Calculated properties

According to PBEsol, bcc Ta has a density of states within about 0.4 eV of the Fermi level of 1.279 states/eV per atom, a shear modulus (Hill average) of 72.72 GPa, a Young's modulus (Hill average) of 195.6 GPa, an elastic constant C11 of 293.9 GPa, an elastic constant C12 of 168.9 GPa and an elastic constant C44 of 80.45 GPa. Measurements on Ta (Im-3m) find a shear modulus of 69.2 GPa (bcc), a Young's modulus of 186 GPa (bulk), a C11 of 267 GPa (bcc), a C12 of 154.46 GPa (cubic, single crystal, 298 K) and a C44 of 82.6 GPa (single crystal).
At the r2SCAN level, rock-salt TaC (Fm$\bar{3}$m, cubic) (remark: doubtful) shows a density of states within about 0.4 eV of the Fermi level of 0.292 states/eV per atom.
At the LDA level, YCo$_3$B$_2$ (P6/mmm, hexagonal) shows a density of states within about 0.4 eV of the Fermi level of 0.621 states/eV per atom.
According to LDA, Sc$_3$PtAu$_2$ (P$\bar{3}$m1, trigonal) has a density of states within about 0.4 eV of the Fermi level of 0.742 states/eV per atom, a shear modulus (Hill average) of 41.14 GPa, a Young's modulus (Hill average) of 112.4 GPa, a highest zone-centre vibration of the computed cell of 227.7 cm⁻¹, an energy of mixing from ScAu and ScPt in the Pm-3m structure of 2.991 meV/atom and a Poisson's ratio (Hill average) of 0.366.
According to r2SCAN, TiNbC2 (P4/mmm) (1 + 1 superlattice) has a density of states within about 0.4 eV of the Fermi level of 0.300 states/eV per atom, a Drude plasma energy (mean over directions) of 6.046 eV, a Drude plasma energy (in the basal plane) of 6.000 eV, a Drude plasma energy (along c) of 6.137 eV, a resistivity times mean free path, ρλ (mean over directions) of 9.739 10⁻¹⁶ Ω m² and a resistivity times mean free path, ρλ (in the basal plane) of 9.798 10⁻¹⁶ Ω m².
At the WC level, LaScP$_2$ (P4/mmm, tetragonal) shows a density of states within about 0.4 eV of the Fermi level of 0.189 states/eV per atom.
According to LDA, LaPb$_3$Te$_4$ (Pm$\bar{3}$m, cubic) (remark: doubtful) has a density of states within about 0.4 eV of the Fermi level of 0.461 states/eV per atom and an energy of mixing from LaTe and PbTe in the Fm-3m structure of 42.05 meV/atom.
According to LDA, Al2Ir (P4/mmm) has a density of states within about 0.4 eV of the Fermi level of 0.318 states/eV per atom.
At the PBEsol level, ScTiN$_2$ (P4/nmm, tetragonal) (periodic 2/2 multilayer) shows a density of states within about 0.4 eV of the Fermi level of 0.269 states/eV per atom.
At the LDA level, TiAl3 (Fmmm) shows a density of states within about 0.4 eV of the Fermi level of 0.456 states/eV per atom.
According to PBE+D3, BaSr (Pm-3m) has a density of states within about 0.4 eV of the Fermi level of 1.433 states/eV per atom.
At the PBEsol level, Cr$_3$W (Fm$\bar{3}$m, cubic) shows a density of states within about 0.4 eV of the Fermi level of 0.718 states/eV per atom, a shear modulus (Hill average) of 129.5 GPa, a Young's modulus (Hill average) of 337.9 GPa, a highest zone-centre vibration of the computed cell of 294.2 cm⁻¹, an energy of mixing from Cr and W in the Im-3m structure of 66.11 meV/atom and a Poisson's ratio (Hill average) of 0.305.
According to PBE, MgCdAg2 (P4/mmm) has a density of states within about 0.4 eV of the Fermi level of 0.273 states/eV per atom.
According to PBE, W has a density of states within about 0.4 eV of the Fermi level of 0.470 states/eV per atom, a Drude plasma energy (mean over directions) of 7.737 eV and a resistivity times mean free path, ρλ (mean over directions) of 8.040 10⁻¹⁶ Ω m². Measurements on it find a plasma energy of 6.41 eV (Drude fit by eye to infrared optical constants). Measurements on W (Im-3m) find a product of resistivity and mean free path of 10.1 10⁻¹⁶ Ω m² (film, by Fuchs' model, Fuchs-Sondheimer fit of resistivity against thickness).
According to PBEsol, Rh$_4$Al$_3$Zn (Im$\bar{3}$m, cubic) has a density of states within about 0.4 eV of the Fermi level of 0.190 states/eV per atom, a shear modulus (Hill average) of 112.9 GPa, a Young's modulus (Hill average) of 287.5 GPa, a highest zone-centre vibration of the computed cell of 339.4 cm⁻¹, an energy of mixing from RhZn and RhAl in the Pm-3m structure of -45.58 meV/atom and a Poisson's ratio (Hill average) of 0.274.
According to AM05, V$_3$Cr (Fm$\bar{3}$m, cubic) has a density of states within about 0.4 eV of the Fermi level of 1.259 states/eV per atom.
According to PBE, LaYS$_2$ (P4/mmm, tetragonal) has a density of states within about 0.4 eV of the Fermi level of 0.514 states/eV per atom and an energy of mixing from LaS and YS in the Fm-3m structure of 46.88 meV/atom.
According to LDA, Zr3NbC4 (Pm-3m) (remark: doubtful) has a density of states within about 0.4 eV of the Fermi level of 0.240 states/eV per atom.
According to LAK, Mg$_2$AgAuSb$_2$ (P$\bar{4}$m2, tetragonal) has a density of states within about 0.4 eV of the Fermi level of 0.103 states/eV per atom.
At the rev-vdW-DF2 level, hexagonal TaB$_2$ shows a density of states within about 0.4 eV of the Fermi level of 0.325 states/eV per atom.
According to LAK, body-centered cubic V has a density of states within about 0.4 eV of the Fermi level of 1.485 states/eV per atom.
According to PBEsol, rock-salt NbC (Fm$\bar{3}$m, cubic) (remark: doubtful) has a density of states within about 0.4 eV of the Fermi level of 0.357 states/eV per atom.
At the PBEsol level, Nb3W (Fm-3m) shows a density of states within about 0.4 eV of the Fermi level of 0.992 states/eV per atom and a highest zone-centre vibration of the computed cell of 238.3 cm⁻¹.
At the PBEsol level, rock-salt LaS (Fm$\bar{3}$m, cubic) shows a density of states within about 0.4 eV of the Fermi level of 0.526 states/eV per atom.